{"compound": "GeSi5C5Sn", "space_group": "R3", "method": "MS2", "atomic volume [Å^3/atom]": 12.6}
{"compound": "silica (SiO2)", "space_group": "Cc", "system": "[100], [010] shear strain component = +1.2%", "method": "PBEsol", "remark": "doubtful", "m_h* (harmonic average over directions) [mₑ]": 2.622}
{"compound": "NbPF", "space_group": "Cmmm", "system": "uniaxially strained by -3.6% along [010]", "method": "PBE", "density of states within about 0.2 eV of the Fermi energy [states/eV per atom]": 0.499}
{"compound": "TiSiC2", "space_group": "P-4m2", "method": "r2SCAN+rVV10", "remark": "without LO-TO splitting", "highest-frequency Γ mode without LO–TO splitting [cm-1]": 778}
{"compound": "VWO4", "space_group": "Cmmm", "system": "in the unit cell of NbWO4", "method": "PBE", "magnetic moment [μ_B/atom]": 0.35}
{"compound": "TaVMoO8", "space_group": "Cm", "system": "uniaxially strained by +2% along [001]", "method": "PET-OMat-S (machine-learned potential)", "atomic volume [Å^3/atom]": 13.9}
{"compound": "AuAlC2O6", "space_group": "R-3", "method": "LDA", "remark": "doubtful", "m_e* [mₑ]": 0.97}
{"compound": "Zn3S2Se", "space_group": "P3m1", "method": "MACE-MPA-0 (machine-learned potential)", "atomic volume [Å^3/atom]": 21.3}
{"compound": "NaLiTa2O4", "space_group": "P-3m1", "method": "LDA", "m_h* (harmonic average over directions) [mₑ]": 0.675}
{"compound": "FeSi-type ruthenium monosilicide", "method": "SevenNet-0 (machine-learned potential)", "atomic volume [Å^3/atom]": 13.0}
{"compound": "Sr2HfTiO6", "space_group": "Pmm2", "method": "MACE-MPA-0 (machine-learned potential)", "E_form [eV per atom]": -3.40}
{"compound": "Pb2ZrTiO6", "space_group": "P4mm", "method": "PBEsol+U", "m_e* [mₑ]": 1.04}
{"compound": "AlB5N6", "space_group": "Cm", "system": "+2.4% biaxial strain in the (001) plane", "method": "LDA", "remark": "doubtful", "m_e* [mₑ]": 0.73}
{"compound": "RuRhAl2", "space_group": "P4/mmm", "method": "PBE", "E_form [eV per atom]": -0.89}
{"compound": "CaZn2N2", "space_group": "P-3m1", "system": "in the unit cell of SrZn2N2", "method": "PET-OMAD-S (machine-learned potential)", "remark": "without LO-TO splitting", "highest-frequency Γ mode without LO–TO splitting [cm-1]": 387}
{"compound": "Al2PAs", "space_group": "Pmn21", "method": "GFN1-xTB (tight binding)", "G_Hill [GPa]": 33.44, "E_VRH [GPa]": 86.36, "Poisson's ratio (Voigt–Reuss–Hill average)": 0.291, "Vickers hardness (empirical model) [GPa]": 5.050, "polycrystalline P-wave velocity [km s⁻¹]": 6.056, "transverse acoustic velocity v_T in polycrystalline form [km s⁻¹]": 3.288}
{"compound": "ilmenite-type MnNiO3", "space_group": "R-3", "system": "+1.5% uniaxial strain along [1-100]", "method": "PW91", "remark": "not the ground state", "magnetic moment [μ_B/atom]": 1.00, "measured": "unstrained MnNiO3 (R-3): saturation moment per atom 0.088 μB (298 K, room temperature, not ground state)"}
{"compound": "MgZnGe2O6", "space_group": "R3", "system": "uniaxially strained by -2.4% along [11-20]", "method": "PBEsol", "m_e* [mₑ]": 0.28}
{"compound": "PtRhAl4", "space_group": "P4/mmm", "system": "+4.5% [100] uniaxial strain, lateral dimensions fixed", "method": "RPBE", "calculated band gap E_g [eV]": 0.00}
{"compound": "zirconium (Zr)", "space_group": "Ibam", "method": "PET-MAD-S 1.6 (machine-learned potential)", "remark": "doubtful: it relaxed to a cell whose proportions differ from the given one's by over 8%", "atomic volume [Å^3/atom]": 23.2, "measured": "Zr (Im-3m): volume 23.72 Å³/atom (diffraction)"}
{"compound": "MgCdBr4", "system": "2D sheet", "method": "r2SCAN", "ionization potential [eV]": 7.56}
{"compound": "InGaSe3", "space_group": "I4/mcm", "method": "PBEsol", "atomic volume [Å^3/atom]": 23.2}
{"compound": "Pt2NiAg2Cu7", "space_group": "Pmm2", "method": "SevenNet-l3i5 (machine-learned potential)", "E_form [eV per atom]": -0.04}
{"compound": "Fe3Ge2", "space_group": "P-6m2", "method": "PBEsol", "transverse acoustic velocity v_T in polycrystalline form [km s⁻¹]": 3.114, "elastic Debye temperature θ_D [K]": 440.4}